Simulation summary

## YRbS2 in R-3m, rhombohedral, -2% biaxial strain in the (11-20) plane
PBE results
strain along the (11-20) plane normal: 1.175 %

## TiHfN in Pmn2_1, orthorhombic, +1.6% uniaxial strain along [010]
PET-OMat-S (machine-learned potential) results
mean atomic volume: 14.1 Å^3/atom

## Ni2PdCoGe4 in Pm, monoclinic, -0.75% uniaxial strain along [100]
PBEsol results
maximum first-shell bond length around palladium: 2.835 angstrom
⟨ε⊥⟩: 0.338 %

## AlPdHf in F-43m, cubic
PBEsol results
density: 8.948 g/cm³
average nearest-neighbour interatomic distance: 2.659 angstrom
lattice parameter along the a axis: 6.140 angstrom
⟨dNN⟩ (Pd site, 8-fold coordination): 2.659 angstrom

## 1T-hafnium(IV) selenide in P-3m1, trigonal
PBE+D3(BJ) results
elastic tensor component C33: 45.65 GPa
elastic tensor component C44: 14.15 GPa

## GaIn3SbAs3 in Pm, monoclinic
PET-OMAD-S (machine-learned potential) results
GH: 23.46 GPa
Hill-averaged Young's modulus: 60.89 GPa
Hill-averaged Poisson ratio: 0.298
theoretical Vickers hardness (Hv, empirical model): 3.542 GPa
longitudinal wave velocity of the polycrystalline aggregate: 3.822 km s⁻¹
speed of sound (shear waves, polycrystal): 2.050 km s⁻¹

## Cs2PbSnI6 in P4/m, -3% biaxial strain in the (001) plane, other dimensions held
PBEsol results
average nearest-neighbour interatomic distance: 3.212 angstrom
smallest first-neighbour distance of cesium: 3.775 angstrom
maximum first-shell bond length around cesium: 4.152 angstrom

## elemental selenium in P3_121, trigonal, -1% uniaxial strain along [11-20]
r²SCAN+D3(BJ) results
remark: doubtful: it relaxed to a cell whose proportions differ from the given one's by over 8%
mean atomic volume: 26.7 Å^3/atom
experiment: unstrained Se (P3121): volume 27.26 Å³/atom (diffraction)

## Zr4S2Se3Te3 in P3m1
PBE+D3(BJ) results
lowest Γ-point phonon frequency excluding acoustic modes (imaginary reported as negative): 13.93 cm^-1

## PtCo3GeSi3 in R3, rhombohedral, +2.4% biaxial strain in the (0001) plane
PET-MAD-S 1.6 (machine-learned potential) results
mean atomic volume: 12.2 Å^3/atom

## beta-zinc diphosphide
rev-vdW-DF2 results
remark: doubtful: it includes the strain energy of another functional's geometry
E_form: -0.24 eV/atom
experiment: ZnP2 (phase not stated): formation enthalpy -101.7 kJ/mol, or -0.3513 eV/atom (298 K)

## Sb2Se2Te, isolated sheet, +0.75% uniaxial strain in its plane, at right angles to a shortest lattice vector
PBE results
E_vac − E_CBM: 4.82 eV

## Ni2RuCoSi4 in Pm, monoclinic
MACE-MPA-0 (machine-learned potential) results
incompressibility: 169 GPa

## PbSi5Ge6 in P3m1
PET-MAD-S 1.6 (machine-learned potential) results
remark: without LO-TO splitting
highest-frequency Γ mode without LO–TO splitting: 404 cm^-1

## In2CuTe4 in I-4, tetragonal
PBE+rVV10L results
calculated bandgap: 0.00 eV

## C15 Zn2Hf in Fd-3m, cubic
PBEsol results
density: 10.86 g/cm³
average nearest-neighbour interatomic distance: 2.704 angstrom
lattice parameter along the a axis: 7.232 angstrom
⟨dNN⟩ (Hf site, 16-fold coordination): 3.032 angstrom
experiment: a = 7.32 Å (diffraction)

## Cu2La2BaO6 in I4/mmm, tetragonal
PBE results
calculated bandgap: 0.00 eV

## ZrSiCSn in P3m1
PBE results
remark: doubtful: the cell's symmetry or starting geometry may have kept it from a lower structure
E_form: 0.46 eV/atom

## monoclinic germanium monophosphide in C2/m, monoclinic
rVV10 results
GH: 27.60 GPa
Hill-averaged Young's modulus: 66.58 GPa

## antimony(III,V) oxide in Fm-3m, cubic
WC results
electronic DOS in a window of about ±0.2 eV centered on the Fermi energy: 0.481 states/eV per atom
⟨vF⟩: 3.792 10⁵ m/s

## mercury(II) telluride in P3_221, trigonal, at 0.5 GPa
GW (G0W0@PBE) results
calculated bandgap: 0.97 eV
experiment: HgTe (F-43m) at ambient pressure: band gap 0.0 eV (300 K)

## CuIr in P4/mmm, tetragonal
PBEsol results
E_form: 0.28 eV/atom

## Fe2SrP2 in I4/mmm, tetragonal
PBEsol results
c-axis resistivity–mean free path product: 19.32 10⁻¹⁶ Ω m²

## Sn3Pb2BaO9 in P4/mmm, tetragonal
optB88-vdW results
mean atomic volume: 14.5 Å^3/atom

## CrNaSe2 in R-3m, rhombohedral, +1.5% uniaxial strain along [1-100], other dimensions held
LDA results
largest single-site spin moment (m_max): 3.335 Bohr magnetons
experiment: unstrained CrNaSe2 (R-3m): ordered moment 2.3 μB (for Cr, neutron diffraction)

## TiGe2O6 in C2, monoclinic, -3% biaxial strain in the (010) plane
r2SCAN results
CBM effective mass: 1.22 m0

## full-Heusler MnCo2Ge
PBEsol results
electronic DOS in a window of about ±0.2 eV centered on the Fermi energy: 0.321 states/eV per atom
⟨vF⟩: 5.013 10⁵ m/s
spin polarisation near the Fermi level: 97.59 %
largest single-site spin moment (m_max): 2.906 Bohr magnetons
experiment: ordered moment 3.61 μB (for Mn, spin moment, neutron scattering)

## AuPd in R-3m, rhombohedral, -0.5% biaxial strain in the (10-10) plane
PBEsol results
lattice parameter along the a axis: 2.827 angstrom
c: 13.66 angstrom
density: 16.08 g/cm³
average nearest-neighbour interatomic distance: 2.797 angstrom
smallest first-neighbour distance of gold: 2.797 angstrom
maximum first-shell bond length around gold: 2.827 angstrom

## theta-TaN in P-6m2
PBEsol results
elastic tensor component C33: 858.1 GPa
elastic tensor component C44: 255.3 GPa

## AlB2Sb2P in P3m1, trigonal
revTPSS results
remark: doubtful: it includes the strain energy of another functional's geometry
E_form: 0.26 eV/atom

## BeZnSeTe in P3m1
optB88-vdW results
CBM effective mass: 0.14 m0

## NiCr2O4 in Fd-3m
r2SCAN results
electronic DOS in a window of about ±0.4 eV centered on the Fermi energy: 0.480 states/eV per atom
spin polarisation near the Fermi level: 100 %
largest single-site spin moment (m_max): 2.840 Bohr magnetons
experiment: NiCr2O4 (Fddd): ordered moment 1.83 μB (for Ni, 2 K, neutron powder diffraction)